First-principles data

| Formula | Symmetry | Method | Remark | Result | lab value |
|---|---|---|---|---|---|
| orthorhombic CsPSeS2 | Immm | r2SCAN+rVV10 | - | field gradient Vzz (Cs) 5.69 ×10²¹ V/m²; field gradient's asymmetry (Cs) 0.71; quadrupole coupling size (Cs) 0.472 MHz; highest NQR line (Cs) 0.096 MHz; field gradient Vzz (P) -4.45 ×10²¹ V/m²; field gradient's asymmetry (P) 0.46 | - |
| monoclinic Mg16Al12F | Cm | r2SCAN | - | resistivity times mean free path along worst axis 25.2 ×10⁻¹⁶ Ω m² | - |
| tetragonal CuZn2SbSe4 | I-42m | r2SCAN+rVV10 | elastically unstable | elastic constant (C11) 70.1 GPa; elastic constant (C12) 50.9 GPa; elastic constant (C13) 54.1 GPa; elastic constant (C33) 73.5 GPa; elastic constant (C44) -36.6 GPa; elastic constant (C66) 7.7 GPa | - |
| monoclinic Sc8PtCu2 | C2/m | r2SCAN | - | electrons per atom (filled shells, Sc 3d) 1.9; band centre from the Fermi level (filled shells, Sc 3d) -1.45 eV; electrons per atom (filled shells, Pt 5d) 8.9; band centre from the Fermi level (filled shells, Pt 5d) -4.12 eV; electrons per atom (filled shells, Cu 3d) 9.6; band centre from the Fermi level (filled shells, Cu 3d) -3.57 eV | - |
| triclinic CsUH2Br8 | P-1 | r2SCAN+rVV10 | - | nearest neighbours (H–Br) 1.44 Å; nearest neighbours (U–Br) 2.67 Å; nearest neighbours (Cs–Br) 3.80 Å | - |
| orthorhombic CaRhAu | Imma | r2SCAN | - | calculated band gap with spin-orbit coupling 0.00 eV | - |
| monoclinic YCrF5 | P21/c | r2SCAN+U | - | electron density of states mass 5.0 m_e; effective density of conduction states at 300 K 2.8e+20 per cm³; distance to the next conduction band of its spin 0.00 eV; distance to the conduction bottom of the other spin 0.18 eV; hole density of states mass 15 m_e; effective density of valence states at 300 K 1.5e+21 per cm³ | - |
| Ta7Ru6B8 | P6/m | r2SCAN | - | resistivity times mean free path along worst axis 40.3 ×10⁻¹⁶ Ω m² | - |
| orthorhombic BaLaAgS3 | Cmcm | r2SCAN+rVV10 | - | gap slope with pressure -22.6 meV/GPa; calculated gap slope with log volume 1.15 eV; calculated least direct gap slope with log volume 0.12 eV; hydrostatic bulk modulus 50.9 GPa | - |
| ZrNb3B4 | Pmm2 | r2SCAN | - | field gradient Vzz (Zr) -1.78 ×10²¹ V/m²; field gradient's asymmetry (Zr) 0.37; quadrupole coupling size (Zr) 7.56 MHz; highest NQR line (Zr) 2.21 MHz | - |
| tetragonal Ti4CBi2 | I4/mmm | r2SCAN | - | states at the Fermi level 0.48 per eV per atom | - |
| tetragonal Ag3Zn4Ga | P4/mmm | r2SCAN | - | states at the Fermi level per eV per atom of its element (Ag 4d) 0.043; states at the Fermi level per eV per atom of its element (Zn 3d) 0.007; states at the Fermi level per eV per atom of its element (Ga 4s) 0.14; states at the Fermi level per eV per atom of its element (Ga 4p) 0.26 | - |
| orthorhombic Na3MnOS3 | Cmc21 | HSE06 | - | calculated band gap 1.79 eV | - |
| orthorhombic La4CoBiSb | Cmcm | r2SCAN+rVV10 | - | states at Fermi level with spin-orbit coupling 0.73 per eV per atom | - |
| rhombohedral LaY2Pd9 | R-3m | r2SCAN | - | mean Bader charge (La) 1.64 e; mean Bader charge (Y) 1.74 e; mean Bader charge (Pd) -0.57 e | - |
| tetragonal La2Ni4PdGe3 | P-4m2 | r2SCAN | - | states at the Fermi level per eV per atom of its element (La 5d) 0.66; states at the Fermi level per eV per atom of its element (La 4f) 0.089; states at the Fermi level per eV per atom of its element (Ni 3d) 0.75; states at the Fermi level per eV per atom of its element (Pd 4d) 0.44; states at the Fermi level per eV per atom of its element (Ge 4s) 0.044; states at the Fermi level per eV per atom of its element (Ge 4p) 0.57 | - |
| tetragonal HfTaSn | I4/mmm | r2SCAN | metallic, and in good metals electrons carry most of the heat | bulk over shear modulus 3.58; longitudinal sound speed 3.91 km/s; transverse sound speed 1.76 km/s; mean sound speed 1.99 km/s; Debye temperature 215 K; minimum lattice thermal conductivity 0.55 W/(m K) | - |
| monoclinic La3InSn3 | C2/m | r2SCAN | - | electrons per atom (filled shells, In 5p) 2.0; band centre from the Fermi level (filled shells, In 5p) -2.87 eV; electrons per atom (filled shells, Sn 5s) 1.3; band centre from the Fermi level (filled shells, Sn 5s) -7.31 eV; electrons per atom (filled shells, Sn 5p) 2.7; band centre from the Fermi level (filled shells, Sn 5p) -2.15 eV | - |
| orthorhombic RbLuHgS3 | Cmcm | r2SCAN+rVV10 | - | electron density of states mass 0.38 m_e; effective density of conduction states at 300 K 5.9e+18 per cm³; distance to the next conduction band 0.88 eV; hole mass 0.95 m_e; hole density of states mass 1.5 m_e; effective density of valence states at 300 K 4.8e+19 per cm³ | - |
| monoclinic Pt5As2 | C2/c | r2SCAN | - | states at the Fermi level 0.45 per eV per atom | - |
| La4YAu5 | P4/mmm | r2SCAN | - | nearest neighbours (Y–Au) 3.10 Å; nearest neighbours (La–Au) 3.25 Å | - |
| AgCrSe2 | R3m | r2SCAN | - | volume 21.2 Å³ per atom | volume 20.66 Å³/atom (4 K, diffraction) |
| monoclinic ThP2N4 | C2 | r2SCAN | - | nearest neighbours (P–N) 1.56 Å; nearest neighbours (Th–N) 2.37 Å | - |
| CdPtF6 | P-31c | HSE06 | - | calculated band gap 4.43 eV | - |
| monoclinic ordered Ga0.5Al0.5F2 | C2/m | r2SCAN+rVV10 | - | quadrupole coupling size (Al) 5.83 MHz; highest NQR line (Al) 1.72 MHz | - |
| CoGa2Se4 | P-3m1 | HSE06 | - | calculated gap of one spin 2.04 eV | - |
| hexagonal ZrIrSn | P-62c | r2SCAN | - | states at the Fermi level 0.42 per eV per atom | - |
| hexagonal Sm3NiAlS7 | P63 | r2SCAN | - | mean Bader basin volume (Sm) 17.5 Å³; mean Bader basin volume (Ni) 10.5 Å³; mean Bader basin volume (Al) 4.9 Å³; mean Bader basin volume (S) 26.6 Å³ | - |
| tetragonal Y5Ru4Sn | P4/mmm | r2SCAN | - | mean Bader basin volume (Y) 15.0 Å³; mean Bader basin volume (Ru) 25.5 Å³; mean Bader basin volume (Sn) 32.6 Å³ | - |
| Y3AsTe3 | P63/m | HSE06 | - | calculated band gap 0.57 eV | - |
| orthorhombic SrCuZrS3 | Cmcm | r2SCAN | - | energy of formation -1.64 eV per atom | - |
| monoclinic Rb2AgCl7 | C2/m | HSE06 | - | calculated band gap 1.59 eV | - |